First-principles data

Task: estimate the SCAN+rVV10 result for Pu4SeS3 (space group Pm-3m, #221) (biaxially strained by +2.4% in the (001) plane, cell otherwise fixed).
Answer: density of states within about 0.2 eV of the Fermi level 3.416 states/eV per atom, spin polarisation near the Fermi level 94.46 % and largest spin moment on one atom 5.571 μB

Task: estimate the r²SCAN result for Hf3RhMn2Al3 (space group P-62m, #189).
Answer: density 9.093 g/cm³, mean distance to the nearest neighbour 2.637 Å, lattice constant a 6.956 Å, lattice constant c 3.614 Å and mean distance from the Mn site to its 9 nearest neighbours 2.730 Å

Q: What does vdW-DF-cx give for Sc2Mo2BC2 (space group P1, #1)?
A: The density of states within about 0.4 eV of the Fermi level is 0.487 states/eV per atom.

Task: estimate the GGA-PBEsol result for rhombohedral LaFeO3 (-2% strain applied along the [11-20] axis).
Answer: net moment 0.58 μB/atom
When unstrained LaFeO3 (orthorhombic perovskite, Pnma) is measured, the saturation moment per atom is 0.0088 μB (single crystal, in a saturating field, weak ferromagnetic moment of canted antiferromagnet, bulk).

Q: What does WC give for Pt2Ni (space group Immm, #71) (nonmagnetic calculation)?
A: The density of states within about 0.4 eV of the Fermi level is 1.817 states/eV per atom.

Task: estimate the optPBE-vdW result for CaFe7O12 (space group Im-3, #204) (remark: not the ground state).
Answer: reflectance at 589 nm 35.76 %, refractive index at 589 nm 2.635, extinction coefficient at 589 nm 1.787, refractive index at 193 nm 1.315 and extinction coefficient at 193 nm 1.467

Q: What does GGA-PBEsol give for LiBrI6 (space group R-3m, #166)?
A: The hole mass (harmonic mean over directions) is 1.528 m_e, the shear modulus (Hill average) is 5.58 GPa, the Young's modulus (Hill average) is 14.98 GPa, the elastic constant C11 is 24.77 GPa and the elastic constant C12 is 9.21 GPa.

Q: What does HSE give for KAu2As (space group Cmcm, #63)?
A: The computed smallest direct gap is 1.765 eV.

Task: estimate the r²SCAN result for Fr2ZnCdAs2 (space group P-6m2) (+1.5% biaxial strain in the (0001) plane).
Answer: strain normal to the (0001) plane -0.554 %

Q: What does OFR2 give for PtRh3Al4 (space group Im-3m, #229)?
A: The volume is 13.4 Å³/atom.

Q: What does HSE give for TiNbZn4 (space group F-43m) (remark: doubtful: it includes the strain energy of another functional's geometry)?
A: The energy of formation is -0.11 eV/atom.

Task: estimate the QSGW result for Föppl-structure LiO.
Answer: computed band gap 7.44 eV
Measurements on it find an optical gap of 3.0 eV (powder, 295 K, UV/Vis diffuse reflectance).

Task: estimate the mBJ result for BaSrLaNbO6 (space group Cm, #8) (remark: doubtful).
Answer: hole mass (harmonic mean over directions) 3.930 m_e

Task: estimate the GGA-PBEsol result for VIr4Ni3 (space group I4/mmm, #139).
Answer: elastic constant C33 396.5 GPa, elastic constant C44 188.8 GPa, Poisson's ratio (Hill average) 0.290, longitudinal speed of sound in a polycrystal 5.540 km/s, transverse speed of sound in a polycrystal 3.012 km/s and elastic Debye temperature 430.4 K

Q: What does r²SCAN give for TiNi2Al (space group Fm-3m, #225) (biaxially strained by +0.8% in the (001) plane)?
A: The density is 6.346 g/cm³, the mean distance to the nearest neighbour is 2.538 Å, the shortest distance from Al to its first shell of neighbours is 2.538 Å, the longest distance from Al to its first shell of neighbours is 2.538 Å and the strain normal to the (001) plane is -0.933 %.
In the lab, unstrained TiNi2Al (DO3, Fm-3m) shows a density of 6.38 g/cm³.

Task: estimate the DFT-LDA result for RuPtAl2 (space group P4/mmm, #123).
Answer: energy of formation -0.92 eV/atom